First-principles data

According to r2SCAN, BCo2Fe (Pnma, No. 62) has an atomic volume of 9.5 Å^3/atom.

At the PBEsol level, Al2BGaInSb5 (Cm, No. 8) shows an atomic volume of 27.5 Å^3/atom.

At the PBEsol level, Am2AsP (P4/mmm, No. 123) shows an atomic volume of 23.5 Å^3/atom.

At the r²SCAN+SOC level, Cu2Nb (P6/mmm, No. 191) shows an atomic volume of 13.5 Å^3/atom.

At the PET-OMat-S (machine-learned potential) level, Y2CoInGa (Cm) shows an atomic volume of 22.2 Å^3/atom.

At the MACE-MPA-0 (machine-learned potential) level, CaPSY (R3m, No. 160) shows an atomic volume of 23.5 Å^3/atom.

At the PBEsol level, Cd5HgS3Se3 (Cm, No. 8) shows an atomic volume of 26.6 Å^3/atom.

At the GFN1-xTB (tight binding) level, open-framework Si (Si24) (Cmcm) shows an atomic volume of 23.7 Å^3/atom. Experimentally, Si (Fd-3m) has a volume of 20.02 Å³/atom (diffraction).

At the HSE06 level, Mo2WPt6CuNi2 (Cmmm) shows an atomic volume of 14.0 Å^3/atom.

At the MS-PBEl level, Cd2CsLi2RbTe4 (C222, No. 21) shows an atomic volume of 35.0 Å^3/atom.

According to PET-MAD-S 1.6+D3(BJ) (machine-learned potential), Al2GaN5Sc2 (C2/m, No. 12) has an atomic volume of 9.6 Å^3/atom.

At the r2SCAN level, C2N2S4Sc3Y5 (Cm, No. 8) shows an atomic volume of 17.1 Å^3/atom.

At the PBEsol level, WMoRuPt (Pmmm) shows an atomic volume of 14.7 Å^3/atom.

According to PBEsol, SSc6Te4 (C2/m, No. 12) has an atomic volume of 24.1 Å^3/atom.

At the r2SCAN level, NiPd4Pt (P1, No. 1) shows an atomic volume of 14.6 Å^3/atom.

At the HSE06 level, Na (Im-3m, No. 229) shows an atomic volume of 37.7 Å^3/atom. Experiment gives it a volume of 37.71 Å³/atom (5 K, diffraction).